Simulation summary

cubic InN (indium nitride) in No. 216; GFN1-xTB (tight binding); G_Hill: 30.82 GPa; VRH-averaged elastic modulus E: 81.62 GPa; elastic constant C11: 110.4 GPa; elastic constant C12: 60.97 GPa; elastic constant C44: 35.71 GPa; Poisson's ratio from the Hill-averaged bulk and shear moduli: 0.324
rhombohedral Li₂BiNbS₆ in No. 148; SevenNet-l3i5 (machine-learned potential); compression modulus: 22 GPa
BaPbHf2O6 in P4/mmm, +0.8% biaxial strain in the (001) plane; PBEsol; average electron effective mass: 0.43 mₑ
HfZrO4 in P2/c; PBEsol; theoretical density: 6.602 g/cm^3; nearest-neighbor distance averaged over all atoms: 2.052 angstrom; cell parameter a: 5.639 angstrom; b lattice parameter: 5.639 angstrom; length of lattice vector c: 5.984 angstrom; β (conventional cell): 118.1 deg
L12 Ni₃Fe in No. 221; optB86b-vdW; electronic DOS in a window of about ±0.2 eV centered on the Fermi energy: 0.783 states/eV per atom; average electron speed at the Fermi level: 3.061 10⁵ m/s; spin polarization ratio near the Fermi energy: -61.25 %; G_Hill: 102.0 GPa; VRH-averaged elastic modulus E: 263.4 GPa; elastic constant C11: 295.9 GPa; vs experiment: C11 = 246 GPa (298 K)
VOTe in Pmn21; PBEsol; electronic DOS in a window of about ±0.2 eV centered on the Fermi energy: 0.625 states/eV per atom; spin polarization ratio near the Fermi energy: 44.31 %; maximum spin magnetic moment on a single atom: 1.671 Bohr magnetons
rhombohedral Ba₃Mn₂O₈ (barium manganate(V)) in No. 166; r2SCAN; maximum spin magnetic moment on a single atom: 1.681 Bohr magnetons
NiSi in Pmmn; MACE-MPA-0 (machine-learned potential) (remark: doubtful; without LO-TO splitting); maximum zone-center phonon frequency (no LO-TO splitting): 346 cm^-1; vs experiment: NiSi (Pnma): highest zone-centre phonon = 398 cm⁻¹ (film, Raman scattering at room temperature)
HfNb2N3 in P-3m1, at 5 GPa; r2SCAN; relative change in volume ΔV/V0: -1.562 %
dhcp aluminum, input structure in space group P63/mmc; PBEsol (remark: doubtful); average electron speed at the Fermi level: 13.04 10⁵ m/s
orthorhombic ordered Hf₀.₂₅Zr₀.₂₅Ti₀.₅N in No. 69; r2SCAN; calculated electronic band gap: 0.00 eV
orthorhombic Ta₃Ge₄Si₂ in No. 21; PET-MAD-S 1.6 (machine-learned potential); atomic volume: 15.3 Å³/atom
trigonal MoVS₂Se₂ in No. 156; LAK (remark: doubtful: it includes the strain energy of another functional's geometry); heat of formation: -0.79 eV atom⁻¹
rutile (titanium dioxide), +0.5% biaxial strain parallel to (001); r2SCAN+D3(BJ); static dielectric constant: 419.8; vs experiment: unstrained TiO2 (rutile, P42/mnm): static permittivity = 100 (ceramic)
tetragonal Sn₄ZnS₅ in No. 139; PBEsol; atomic volume: 23.0 Å³/atom
rhombohedral AgFeC₂O₆ in No. 148, uniaxially strained by -1% along [0001]; PBE (remark: not the ground state); atomic volume: 11.2 Å³/atom